Calculated properties

InSb3Se3Te3 (P1, no. 1), neutral Te vacancy (next to 2 In and 1 Sb), vs. pure elements, 30 atoms/cell by PBE+D3 → defect formation energy 1.05 eV
PdNiGeSi (P21/m) by PET-OMat-S (machine-learned potential) → energy of formation -0.42 eV/atom
Hg2TeO4 (P2/c, no. 13) by r²SCAN+D3(BJ) → hole mass (harmonic mean over directions) 0.743 m_e
(100) C54 TiSi2 surface (Fddd, no. 70), 7.2 Å thin film by DFT (r2SCAN) → density of states within about 0.2 eV of the Fermi level 0.572 states/eV per atom
CdZnO2 (P3m1), neutral Cd vacancy, 36-atom cell, from the pure elements by DFT-PBE → defect formation energy 4.51 eV
ZrSSe (P3m1, no. 156), ultrathin sheet, N = 3 layers by HSE06@PBE (remark: doubtful: differences from other cells or methods may come from unequal k-meshes, smearings or other settings) → calculated band gap 1.31 eV; vs observed: ZrSSe (P-3m1): band gap = 1.46 eV (single crystal, n-type, approximate)
zinc-blende InP (F-43m), (110) surface, 18.7 Å film by DFT (r2SCAN) → ionization energy 5.41 eV; vs observed: ionisation energy = 5.77 eV (single crystal, (110) face, 1x1 surface)
tantalum niobium carbide (TaNb3C3) (R3m, no. 160), at a (0001) biaxial strain of +1.5%, indices referred to the ordered structure's axes by DFT-PBE → lattice constant a 3.187 Å, lattice constant c 30.46 Å
zirconium tin oxide (ZrSnO4) (I41/amd, no. 141), (001) slab, 3.4 Å thin film by DFT-PBEsol → calculated band gap 0.78 eV
ordered InSe0.25S0.75 (Pm, no. 6), substitutional N on the Se site, 1 of 4 replaced by DFT (LDA) (remark: doubtful: it includes the strain energy of another functional's geometry) → substitution energy 2.35 eV
hafnium zirconium nitride (HfZr2N3) (P-3m1, no. 164) by DFT-PBE → lattice constant a 3.178 Å, lattice constant c 16.45 Å
platinum nickel silicide (PtNiSi2), film, in (110) orientation,, thickness: approx. 9 Å by DFT-PBE → density of states within about 0.2 eV of the Fermi level 0.213 states/eV per atom
Mo3CP2 (R32), (10-10) surface, 7.8 Å film by DFT (r2SCAN) → work function 4.37 eV
Sn2SSe (Amm2) by DFT (LDA) → volume 24.2 Å³/atom
ordered Mg0.4Zn0.6O (C2/m, no. 12) by DFT-PBE → lattice constant a 9.613 Å, lattice constant b 4.296 Å, lattice constant c 6.799 Å, density 5.413 g/cm³, mean distance to the nearest neighbour 2.127 Å, β of the conventional cell 134.8 °
ordered PbTe0.5S0.5 (P4/mmm, no. 123) by MACE-MPA-0 (machine-learned potential) → bulk modulus 41 GPa
YLuTa2O8 (P2), Ti substituting for Ta (site 2 of 2), 1 in 4 by DFT-PBE (remark: doubtful: it includes the strain energy of another functional's geometry) → substitution energy 2.29 eV
PaSb2 (P4/nmm), (100) surface, 10.7 Å film by DFT (r2SCAN) → calculated band gap 0.00 eV
Rh-Al compound Rh2Al5 (P63/mmc, no. 194), substitutional Ni on the Rh site (9-fold site), 1 of 8 replaced by DFT-PBEsol → lattice constant a 7.854 Å, lattice constant c 7.773 Å, mean distance from the doped site to its 9 nearest neighbours 2.463 Å, change in volume per atom -1.349 %
hafnium niobium aluminum carbide (HfNb3Al2C2) (P3m1, no. 156) by AM05 → density of states within about 0.4 eV of the Fermi level 0.349 states/eV per atom
nickel silicide (NiSi) (Pmmn, no. 59), (010) slab, 16.3 Å thin film by DFT (LDA) → work function 4.96 eV; vs observed: NiSi (Pnma): work function = 4.82 eV
1T-HfS2 (P-3m1, no. 164) by PBE+D3(BJ) → calculated widest gap near the Fermi level 0.850 eV, calculated gap between filled and empty levels 0.850 eV; vs observed: band gap = 1.96 eV (1T octahedral layered)
(110) WGeSi surface (P4/mmm, no. 123), 4.6 Å thin film by PET-OMat-S (machine-learned potential) → surface energy 1.71 J/m2
titanium niobium nitride (Ti2NbN3) (I4/mmm, no. 139), (001) slab, 12.8 Å thin film by r²SCAN+rVV10 (remark: doubtful: it includes the strain energy of another functional's geometry) → surface energy 1.83 J/m2